{"formula": "(010) orthorhombic AcAlSi surface", "sg": "Imma", "xc": "r²SCAN", "surface energy γ [J m⁻²]": 0.98}
{"formula": "Ba2FeCrO8", "sg": "P21/m", "xc": "r²SCAN", "maximum atomic magnetic moment μ_max [μB]": 1.28, "μ_0M_s [T]": 0.00, "energy of the lowest non-ferromagnetic order relative to the ferromagnetic state [meV per magnetic atom]": -6}
{"formula": "triclinic LiSi₁₁BO₂₄", "sg": "P1", "xc": "DD-r2SCANH", "calculated bandgap energy [eV]": 10.47}
{"formula": "LiInSiO4", "sg": "Pnma", "case": "(010) surface", "xc": "band alignment in G0W0 (on r2SCAN's bands)", "IP (G0W0) [eV]": 9.10, "EA (G0W0, most stable surface) [eV]": 2.86}
{"formula": "delafossite LaCuO₂", "xc": "PBEsol", "atomic volume [Å³/atom]": 17.7, "expt.": "volume = 18.10 Å³/atom (diffraction)"}
{"formula": "Mg2PoTe", "sg": "P3m1", "xc": "r²SCAN", "formation energy [eV/atom]": -0.92}
{"formula": "gallium monophosphide", "xc": "optB86b-vdW", "formation energy [eV/atom]": -0.41, "expt.": "formation enthalpy = -24.4 kcal/mol, or -0.529 eV/atom (sphalerite, 298 K, dissociation pressure)"}
{"formula": "Ge: germanium with 1 B, 1 Sn and 2 H added, and 3 Ge removed, in charge state −1, structure 2cacdc", "xc": "Our DFT code (PBEsol)", "energy difference ΔE with respect to the starting configuration [eV]": -1.33}
{"formula": "P-doped (10^18.8 cm⁻³) ZnTe alloyed with 10% CdTe and grown at 1000 °C with an anion share of 0.1", "xc": "HSE (33% exact exchange) defect energies in mass action", "log10 hole carrier concentration (cm-3)": 18.79, "log10(compensating charge concentration [cm^-3])": 17.26, "supersaturation in energy terms [eV]": -0.398}
{"formula": "Heusler LuAu₂In", "xc": "r²SCAN", "ρ_calc [g/cm^3]": 14.05, "decomposition energy (negative if stable) [meV/atom]": 10, "E_coh [eV/atom]": 4.12, "Fermi-level density of states [per eV per atom]": 0.39}
{"formula": "GaAs with Be impurities at 10^19.7 cm⁻³, grown at 800 °C under conditions corresponding to 0.5 on a scale from anion-poor (0) to anion-rich (1)", "xc": "HSE (33% exact exchange) defect energies in mass action", "remark": "in holes, at the solubility limit", "log10 of the doping limit in cm⁻³": 19.95}
{"formula": "H in the Rh matrix with 2000 ppm Ir solute at +0.75 GPa and a temperature of 150 °C", "xc": "VASP (PBEsol)", "remark": "positive pressure is hydrostatic tension", "diffusion barrier [eV]": 0.549, "trap binding energy [eV]": -0.00733, "log₁₀ of the apparent diffusion constant in m²·s⁻¹": -12.84, "log10 of the apparent solubility constant in mol/(m³ Pa^(1/2))": -1.20}